First-principles data

With HSE06, we obtain for cubic LiCu₄FeO₈ (No. 216) a band gap by HSE06 of 1.73 eV.
Calculations on trigonal zirconium tungstate (ZrW₂O₈) (No. 164) with r²SCAN yield a calculated least direct gap of 4.07 eV. Experiment gives ZrW2O8 (P213) an optical gap of 4.0 eV (at an unstated temperature).
With GGA-PBEsol, we obtain for CeThN3 (P21/c) a volume of 15 Å³/atom.
With r²SCAN, we obtain for tetragonal Fe₄Co₄C (No. 139) a net moment of 2.0 μB/atom.
Calculations on LiTl2GaF6 (Fm-3m) with GGA-PBE yield a calculated band gap of 4.3 eV.
Calculations on orthorhombic RbSrCl₃ (No. 62) with the Bethe-Salpeter equation (on r²SCAN's bands) yield a binding energy of the lowest singlet exciton by the Bethe-Salpeter equation of 0.990 eV, a height of the first bright exciton above the lowest singlet of 19 meV and a separation of the lowest singlet from the first that isn't dark of 19 meV.
With r²SCAN, we obtain for trigonal ScV₂GeB₄ (No. 156) a shear modulus of 159 GPa and a Young's modulus of 376 GPa.
With r²SCAN+rVV10, we obtain for HgBeCrF4 (P4/n) a calculated least direct gap of 2.18 eV.
Calculations on Mg6Pd (Cmcm) with GGA-PBE yield a shear modulus of 24 GPa and a Young's modulus of 61 GPa.
Calculations on tetragonal BaNi₂P₂ (No. 139) with r²SCAN+rVV10 yield a density of 5.81 g/cm³, an energy above competing phases of -5 meV/atom, a cohesive energy of 4.72 eV/atom and a states at Fermi level of 0.66 per eV per atom.
With r²SCAN, we obtain for stishovite (silicon dioxide) a shear modulus of 226.4 GPa and a Young's modulus of 546 GPa. When it is measured, the shear modulus is 217 GPa (stishovite) and the Young's modulus is 536.2 GPa (single crystal, Hill average of measured single-crystal constants).
Calculations on Sc2Hf5O13 (P1) with PBEsol, at 300 K with vibrations yield a volume at 300 K with vibrations by PBEsol of 11.29 Å³ per atom.
Calculations on orthorhombic MoOs₂Ir (No. 63) with r²SCAN yield a calculated band gap of 0.0 eV.
With r²SCAN, we obtain for tetragonal LiRu₂Si₂ (No. 139) a net moment of 0.0 μB/atom.
With r²SCAN, we obtain for tetragonal ScMn₃FeIr₅ (No. 109) a density of 14.31 g/cm³, an energy above competing phases of 91 meV/atom and a states at Fermi level of 0.58 per eV per atom.
With r²SCAN+rVV10, we obtain for tetragonal potassium hexachlorotantalate(V) (KTaCl₆) (No. 85) an energy of formation of -1.9 eV/atom.